Calculated properties

alpha-quartz silicon dioxide | DFT (r2SCAN) | ω$_{max}$(Γ) without LO-TO splitting 1164 cm-1 | strength of the most intense infrared absorption line from 770 to 1250 cm⁻¹, normalised to the whole-spectrum total 47 % | IR intensity of the strongest mode between 770 and 1250 cm⁻¹ 1153 km/mol per formula unit | volume-normalised total infrared band strength in the range 770–1250 cm⁻¹ 51.02 km/mol per Å³ | frequency of the strongest IR mode between 770 and 1250 cm⁻¹ 1072 cm-1 [lab value: highest zone-centre phonon 1157 cm⁻¹ (1.5 K, infrared reflectivity fit)]
In$_2$Si$_2$O$_7$ (indium pyrosilicate) (P4$_1$2$_1$2, No. 92) | DFT (r2SCAN) | mass per unit volume 5.36 g/cm3 | E$_{coh}$ 5.55 eV atom⁻¹ [lab value: In2Si2O7 (C2/m): density 5112 kg/m³]